sarcopside-type Mg3(PO4)2: theory against experiment

Volume. Calculations give 11.05 Å³/atom with HSE06 hybrid DFT and 10.96 Å³/atom with r2SCAN meta-GGA. Experiment gives 12.18 Å³/atom (diffraction).

Bulk modulus. Calculations give 93 GPa with r2SCAN meta-GGA. In the lab it is 81.6 GPa (chopinite (Mg-sarcopside), Mg3(PO4)2-II, powder, 300 K, synchrotron energy-dispersive XRD).

Formation energy. Calculations give -2.74 eV/atom with HSE06 hybrid DFT and -2.854 eV/atom with r2SCAN meta-GGA. Measurements give -3780 kJ/mol, or -3.014 eV/atom (formation enthalpy, powder, 298 K, tabulated thermochemical value) and -3780.7 kJ/mol, or -3.0142 eV/atom (formation enthalpy, 298 K).

Density. Calculations give 3.06 g/cm³ with r2SCAN meta-GGA and 3.04 g/cm³ with HSE06 hybrid DFT. Experiment gives 2.76 g/cm³ (farringtonite, calculated from X-ray cell).

Static dielectric constant. Calculations give 5.92 with r2SCAN meta-GGA. Measurements give 5.9 (polycrystal, 96.51% dense, dielectric measurement at 1 MHz).